Simulation summary

Compound	Space group	System	experimental value	Method	V/N [Å³/atom]
rosiaite-type strontium metaantimonate	-	-	volume = 14.35 Å³/atom (294 K, diffraction)	PET-OMat-S (machine-learned potential)	15.1
zinc-blende GaAs	F-43m	-	volume = 22.59 Å³/atom (diffraction)	PET-MAD-S 1.6+D3(BJ) (machine-learned potential)	22.4
tetragonal yttrium nickel borocarbide (YNi₂B₂C)	I4/mmm	-	-	PET-OMAD-S (machine-learned potential)	10.6
CsCl-type TiOs	-	-	volume = 14.47 Å³/atom (diffraction)	PET-OMat-S (machine-learned potential)	14.8
LiI	Fm-3m	-2% uniaxial strain along [001]	unstrained LiI (Fm-3m): volume = 27.00 Å³/atom (diffraction)	PBE+SOC	27.1
α-tantalum	-	-	volume = 18.06 Å³/atom (diffraction)	PBEsol	17.6
B32 LiGa	-	biaxially strained by -1% in the (001) plane	unstrained LiGa (Fd-3m): volume = 14.67 Å³/atom (diffraction)	vdW-DF2	17.2
trigonal calcium beryllium arsenide CaBe₂As₂	P3̄m1	-	-	PBEsol	17.3
zinc-blende BP	F-43m	at 20 GPa	BP (F-43m) at ambient pressure: volume = 11.77 Å³/atom (diffraction)	PET-OMAD-S (machine-learned potential)	10.4
tetragonal lithium gallate (LiGaO₂)	I4₁/amd	-	LiGaO2 (Pna21): volume = 10.75 Å³/atom (diffraction)	PET-OMat-S (machine-learned potential)	9.0
rock-salt strontium telluride	-	-	-	PET-MAD-S 1.6+D3(BJ) (machine-learned potential)	36.7
cubic magnesium stannide	-	-	volume = 25.73 Å³/atom (diffraction)	r²SCAN	25.8
α-Zr	P63/mmc	+2% biaxial strain in the (0001) plane	unstrained Zr (P63/mmc): volume = 23.28 Å³/atom (diffraction)	PBE	23.9
B1 yttrium nitride	-	-	volume = 14.50 Å³/atom (diffraction)	PBEsol	14.3
rock-salt hafnium carbide	Fm3̄m	-	-	PBEsol	12.2
GaAl2N3	P3m1	-	-	TPSS	10.9
AuCd-type MoIr	-	-	volume = 14.64 Å³/atom (diffraction)	PBE	14.9
Na3As-type lithium phosphide	-	biaxially strained by +1% in the (112̄0) plane	unstrained Li3P (P63/mmc): volume = 14.63 Å³/atom (167 K, diffraction)	PBE	15.0
tetragonal PbTiO3	P4mm	-	volume = 12.67 Å³/atom (158 K, diffraction)	PBEsol	12.6
hcp Zn	P63/mmc	at 15 GPa	Zn (P63/mmc) at ambient pressure: volume = 15.21 Å³/atom (diffraction)	LDA	11.9
alpha-scandium	-	-	volume = 25.00 Å³/atom (diffraction)	PET-OMAD-S (machine-learned potential)	23.6
half-Heusler titanium cobalt antimonide	-	at 8 GPa	-	r²SCAN	16.0
2H-zinc selenide	-	-	volume = 22.39 Å³/atom (diffraction)	PBE	23.6
cubic ordered Cd₀.₅Zn₀.₅	Fd3̄m	-	-	r²SCAN	18.6
A15 V₃Sb	-	-	volume = 14.71 Å³/atom (diffraction)	PBEsol	14.4
α-Ti	P63/mmc	+1.6% biaxial strain in the (0001) plane	unstrained Ti (P63/mmc): volume = 17.66 Å³/atom (diffraction)	WC	17.1
alpha-diplatinum silicide	-	-	volume = 15.49 Å³/atom (diffraction)	r²SCAN	15.5
trigonal CdBeSSe	P3m1	-	-	LDA	20.0
CrB-type calcium monosilicide	-	at 8 GPa	CaSi (Cmcm) at ambient pressure: volume = 24.22 Å³/atom (diffraction)	PBE	21.2
rhombohedral cadmium cyanamide (CdCN₂)	R3̄m	-	volume = 13.10 Å³/atom (diffraction)	r²SCAN	13.3
YScGa2N4	P4mm	-	-	PET-OMat-S (machine-learned potential)	11.8
CaC2-type yttrium dicarbide	-	uniaxial [001] strain of -1%	unstrained YC2 (I4/mmm): volume = 13.95 Å³/atom (diffraction)	PBEsol	13.4